Computed values

W2N3I3 [Pm] by rVV10 (remark: doubtful) => electronic DOS in a window of about ±0.2 eV centered on the Fermi energy 0.442 states/eV per atom
B2 MnPd [Pm-3m], -3% biaxial strain in the (111) plane, other dimensions held by HSE06 (remark: not the ground state) => electronic DOS in a window of about ±0.2 eV centered on the Fermi energy 0.464 states/eV per atom, spin polarization P close to the Fermi level -42.60 %, maximum local spin moment 4.420 Bohr magnetons, ΔE vs. the undeformed cell 27.99 meV per atom, mean biaxial stress (tension positive) -10.07 GPa; vs observed: unstrained MnPd (P4/mmm): ordered moment = 4.4 μB (for Mn, neutron diffraction)
SnCdPb2Te4 [R3m], at a pressure of 0.5 GPa by HSE06 => calculated E_g 0.52 eV
CoNi4Au3 [Cmmm] by r2SCAN => net magnetization 0.57 μB per atom
TaAlO4 [P1] by HSE06 => calculated E_g 4.50 eV
InCu6La2 [P-3m1] by LDA => electronic DOS in a window of about ±0.2 eV centered on the Fermi energy 0.570 states/eV per atom
Sr2SH2 [I4/mmm] by HSE06 => E_form -1.20 eV per atom
RuFeHfSr3O9 [P3m1] by r2SCAN (remark: doubtful) => cell length a 5.552 angstrom, unit-cell edge length c 6.819 angstrom, ⟨d_NN⟩ 2.091 angstrom
Pb3NiBa [I4mm] by SevenNet-l3i5 (machine-learned potential) => E_form -0.29 eV per atom
ordered Mg0.5Cd0.5Se [P-3m1] by MACE-MPA-0 (machine-learned potential) => elastic stiffness coefficient c44 12.90 GPa, ν (Hill average) 0.360, speed of sound (longitudinal, polycrystalline) 4.022 km s⁻¹, transverse sound velocity v_t of the polycrystalline aggregate 1.881 km s⁻¹, Debye temperature from elastic wave velocities 223.3 K
ordered Al0.5Ga0.5N [P3m1], [11-20] axis strained uniaxially by -1.2% by r2SCAN => harmonic average of the effective mass of holes over crystal directions 0.643 mₑ, ΔE vs. the undeformed cell 1.655 meV per atom, axial stress under uniaxial loading (tensile positive) -3.903 GPa
ordered Si0.125Ge0.875 [P-4m2], [001] axis strained uniaxially by +3% by r2SCAN => mean atomic volume 22.7 Å^3/atom
ordered Cu2Zn0.5Cd0.5SiS2Se2 [P1], [010] axis strained uniaxially by -0.5% by r2SCAN => harmonic average of the effective mass of holes over crystal directions 0.487 mₑ, ΔE vs. the undeformed cell 0.163 meV per atom, axial stress under uniaxial loading (tensile positive) -0.429 GPa
Al5TaTi4 [P4/mmm], under biaxial strain of -1.6% in the (001) plane by MACE-MPA-0 (machine-learned potential) => mean atomic volume 16.0 Å^3/atom
CsCl-type GaCo, [001] axis strained uniaxially by +1.2% by PET-OMAD-S (machine-learned potential) => mean atomic volume 11.5 Å^3/atom; vs observed: unstrained GaCo (Pm-3m): volume = 11.92 Å³/atom (diffraction)
NiPd2TiGe2 [P-4m2] by r2SCAN => E_form -0.32 eV per atom